DFT results

1. Ba<sub>2</sub>FLaO<sub>3</sub> in P4/nmm, no. 129: DFT (r2SCAN) (remark: doubtful) hole conductivity effective mass (directional harmonic mean) 1.269 m0
2. CInTaW in P-6m2, no. 187: PET-MAD-S 1.6 (machine-learned potential) (remark: without LO-TO splitting) highest Γ-point phonon frequency 641 cm^-1
3. CoSi<sub>6</sub>Sr in P4/mmm, no. 123: DFT (r2SCAN) crystallographic density D<sub>x</sub> 4.015 g/cm3, average nearest-neighbor distance 2.511 Å, a-axis lattice constant 4.240 Å, lattice parameter c 7.250 Å, mean first-shell distance ⟨R⟩ for the Si site 2.629 Å
4. C<sub>2</sub>Ti<sub>3</sub> in C2/m, no. 12: DFT (r2SCAN) formation energy per atom -1.0 eV per atom
5. SrPdCuGe2 in I-4m2: optB88-vdW DOS within ~0.2 eV of E<sub>F</sub> 0.483 states/eV per atom
6. alpha-MgO<sub>4</sub>S: DFT (PBEsol) (remark: without LO-TO splitting) highest Γ-point phonon frequency 1206 cm^-1; vs experiment: MgO4S (Pnma): highest zone-centre phonon 1256 cm⁻¹ (powder, Raman spectroscopy)
7. Cu<sub>4</sub>Rh in I4/m, no. 87: DFT (PBEsol) DOS within ~0.4 eV of E<sub>F</sub> 0.653 states/eV per atom, polycrystalline shear modulus in the Voigt-Reuss-Hill approximation 60.80 GPa, Hill Young's modulus E<sub>H</sub> 164.7 GPa, elastic tensor component C<sub>11</sub> 256.1 GPa, elastic tensor component C<sub>12</sub> 145.3 GPa, elastic tensor component C<sub>13</sub> 165.6 GPa
8. CdO in R3m: DFT (r2SCAN) formation energy per atom -1.2 eV per atom; vs experiment: CdO (monteponite, Fm-3m): formation enthalpy -258.2 kJ/mol
9. Au<sub>2</sub>InPt in I-4m2, no. 119: SevenNet-0 (machine-learned potential) bulk modulus K 148 GPa
10. L10 MnPd in P4/mmm, no. 123, -1.5% [110] uniaxial strain: DFT (r2SCAN) magnetization M 0.0 μ_B/atom
11. BiNb<sub>6</sub>Sn in Pm-3, no. 200: DFT (r2SCAN) DOS within ~0.2 eV of E<sub>F</sub> 1.143 states/eV per atom
12. C<sub>2</sub>Ta<sub>2</sub>WZr in P3m1, no. 156: DFT (r2SCAN) crystallographic density D<sub>x</sub> 12.94 g/cm3, average nearest-neighbor distance 2.190 Å, a-axis lattice constant 3.137 Å, lattice parameter c 9.950 Å, mean distance d<sub>avg</sub> of the 3 nearest atoms from the Zr site 2.290 Å